First-principles data

crystal	space group	system	method	remark	result	lab value
La2C2P4ClF	Pm	-	r²SCAN	-	mass per unit volume 3.610 g/cm³; mean nearest-neighbor separation 2.011 Å; unit cell dimension a 6.647 Å; b 4.588 Å; lattice constant c 7.428 Å; lattice parameter β (conventional cell) 102.8 °	-
Sc2La4O9	P-3m1	-	r²SCAN	-	electron band mass 1.90 m0	-
L12 Co3Ti	Pm-3m	-	r2SCAN+rVV10	doubtful	electronic density of states near the Fermi level (within about 0.2 eV) 0.834 states/eV per atom; Fermi velocity averaged over the Fermi surface 2.805 10⁵ m/s; spin polarisation in the vicinity of the Fermi level -92.25 %; largest local magnetic moment (spin contribution) 1.269 Bohr magnetons	-
Cu2Ni	P-3m1	+0.75% uniaxial strain along [11-20]	OFR2	-	computed bandgap 0.00 eV	-
LaSi2TaO8	I-4	-	PBEsol	-	atomic volume 10.5 Å³ per atom	-
Mg2YIr2	I4/mmm	on the lattice of Mg2YFe2	r²SCAN	-	mean nearest-neighbor separation 2.673 Å; average Ir-site bond length (first coordination sphere) 2.436 Å	-
VTaGe4	C2/m	-	HSE12s	without LO-TO splitting	highest Γ-point phonon frequency 269 cm⁻¹	-
RaTiO3	Pm-3m	-	PET-MAD-S 1.6 (machine-learned potential)	without LO-TO splitting	highest Γ-point phonon frequency 414 cm⁻¹	-
W2NbC2N	Amm2	-	PBEsol	-	Debye characteristic temperature from elastic data 673.3 K	-
NiK2Br5	I4mm	-	LDA	-	magnetization M 0.12 Bohr magnetons per atom	-
ordered TiGa0.5Al1.5	R-3m	-	PET-MAD-S 1.6 (machine-learned potential)	-	modulus of rigidity (Hill average) 91.02 GPa; modulus of elasticity (Hill average) 212.9 GPa; C11 231.9 GPa; C12 44.76 GPa; C13 46.12 GPa; C33 228.4 GPa	-
Sc2AsSe	P63/mmc	-	HSE06	-	computed bandgap 0.00 eV	-
Ga2AlInSe6	Cm	-	PBEsol	-	lowest ω_opt(Γ) (< 0 if imaginary) 46.92 cm⁻¹	-
ZnAu2Sc	Fm-3m	-	HSE06	-	ΔEf -0.64 eV/atom	-
WPt2Cu	P4/mmm	-	SG4	without LO-TO splitting	highest Γ-point phonon frequency 224 cm⁻¹	-
NbMoSi4	P4/mmm	-	HSE06	-	B0 207 GPa	-
Zn2RhY3	P4/mmm	-	r²SCAN	-	atomic volume 21.7 Å³ per atom	-
RuPbTeO6	P312	-	r²SCAN	doubtful	electron band mass 2.40 m0	-
NbHfSe2Te2	P-3m1	-	r2SCAN+D3(BJ)	without LO-TO splitting	highest Γ-point phonon frequency 276 cm⁻¹	-
CuCdO2	I-42d	-	PBEsol+SOC	-	magnetization M 0.23 Bohr magnetons per atom	-
YSr2SbO6	C2/m	-	MACE-MPA-0 (machine-learned potential)	-	B0 129 GPa	-
TiNbGeSi3	C2	-	PBEsol	-	electronic density of states near the Fermi level (within about 0.2 eV) 0.260 states/eV per atom; modulus of rigidity (Hill average) 125.2 GPa; modulus of elasticity (Hill average) 299.0 GPa; intraband plasma frequency ωp (isotropic average) 4.172 eV; direction-averaged resistivity scaling figure of merit (ρ0λ) 20.71 10⁻¹⁶ Ω m²; ν_VRH 0.194	-
PtRuO4	Cmmm	-2.4% biaxial strain in the (001) plane	HISS	-	atomic volume 10.0 Å³ per atom	-
BSi2P	I-42d	at 6 GPa	PBEsol+D3	-	atomic volume 14.6 Å³ per atom	-
VLiNaKS4	I-4	-	SevenNet-l3i5 (machine-learned potential)	-	B0 21 GPa	-
TlRbS	P3m1	-	r2SCAN+D3(BJ)	-	atomic volume 33.5 Å³ per atom	-
Pt5V	Cmmm	on the lattice of TiPt5	r²SCAN	-	magnetization M 0.22 Bohr magnetons per atom	-
Ga3P2As	P3m1	-	PBE0@PBE	-	computed smallest valence-to-conduction band gap at the same k-point 2.818 eV	-
B3P2Sb	Imm2	+3.6% uniaxial strain along [100]	r²SCAN	-	atomic volume 13.9 Å³ per atom	-
ZnTe	Pmmn	-	PBEsol	-	lowest ω_opt(Γ) (< 0 if imaginary) 31.40 cm⁻¹; average lattice thermal conductivity at room temperature 2.775 W/mK; κl,avg (300 K, no isotope scattering) 2.818 W/mK	ZnTe (F-43m): thermal conductivity = 18 W/(m K) (300 K)
BaBS3	P1	-	PBEsol	-	Debye characteristic temperature from elastic data 226.8 K; harmonic average of the effective mass of holes over crystal directions 1.803 m0	-
Ga3SbN3As	P3m1	on the lattice of Ga3AlN3As	PBEsol	without LO-TO splitting	highest Γ-point phonon frequency 762 cm⁻¹	-